First-principles data

When tetragonal Sr₄Ti₃VO₁₂ (space group I4/mmm) is calculated with r2SCAN+U, the hole mass parallel to the c-axis is 2.2 mₑ. We ran DFT (r2SCAN) on rhombohedral Au₂GeSb (space group R-3m) and found that its Au 5d orbital occupancy per atom is 9.6, its centre of gravity of the occupied Au 5d states with respect to the Fermi energy is -4.94 eV, its Ge 4s orbital occupancy per atom is 1.7, its centre of gravity of the occupied Ge 4s states with respect to the Fermi energy is -8.33 eV, its Ge 4p orbital occupancy per atom is 2.8 and its centre of gravity of the occupied Ge 4p states with respect to the Fermi energy is -3.62 eV. When triclinic C₁₆H₁₅NO₃ (space group P-1) is calculated with r2SCAN+rVV10, the NN C–H separation is 1.08 Å, the NN C–O separation is 1.21 Å, the NN C–N separation is 1.28 Å and the d_NN(C–C) is 1.39 Å. We ran DFT (r2SCAN) on tetragonal CaCePa₂O₈ (space group I-4m2) and found that its Pa 5f orbital occupancy per atom is 1.5, its VBM-referenced center of mass of the occupied Pa 5f partial DOS is -1.59 eV, its O 2p orbital occupancy per atom is 4.7 and its VBM-referenced center of mass of the occupied O 2p partial DOS is -1.89 eV. We ran r2SCAN+rVV10 on orthorhombic CsPbBr₃ (space group Pnma) and found that its hole effective mass along b is 0.25 mₑ, its hole mass parallel to the c-axis is 0.31 mₑ and its hole effective mass along the a axis is 0.32 mₑ. Experiment gives CsPbBr3 (Pnma) a hole mass of 0.24 m_e (single crystal, angle-resolved photoelectron spectroscopy). When MgCu8In3 (space group P3m1) is calculated with DFT (r2SCAN), the width of the hyperbolic region is 0.00 eV and the average interband ε₂ between 800 and 2500 nm is 62. We ran DFT (r2SCAN) on trigonal SrSn₂ (space group P-3m1) and found that its real permittivity ε′ at 633 nm is 20 and its ε″(633 nm) is 20. We ran r2SCAN shifted to the HSE06 gap on LiSrP (space group P63/mmc) and found that its long-wavelength limit of the optical refractive index n_∞ is 2.62, its electronic dielectric constant is 6.89, its refractive index n (λ = 589 nm) is 3.03, its long-wavelength birefringence is 0.216, its birefringence (λ = 589 nm) is 0.503 and its direct optical absorption onset E_onset at 1 μm⁻¹ is 2.21 eV. We ran DFT (r2SCAN) on C14H18N12O8Zn (space group P-1) and found that its r2SCAN band gap without spin-orbit coupling is 2.89 eV. When tetragonal Ti₄Fe₃Ir (space group P4/mmm) is calculated with DFT (r2SCAN), the volume is 13.7 Å3/atom. When monoclinic Sr₃Pd₄Al₇ (space group C2/m) is calculated with DFT (r2SCAN), the single-crystal elastic constant C46 is 12.3 GPa. When Nb2NiPd (space group P4/mmm) is calculated with DFT (r2SCAN), the absorptive part of the interband relative permittivity at 0.5 eV is 54, the absorptive part of the interband relative permittivity at 0.75 eV is 62, the absorptive part of the interband relative permittivity at 1 eV is 53, the absorptive part of the interband relative permittivity at 1.25 eV is 43, the absorptive part of the interband relative permittivity at 1.5 eV is 33 and the absorptive part of the interband relative permittivity at 2 eV is 20.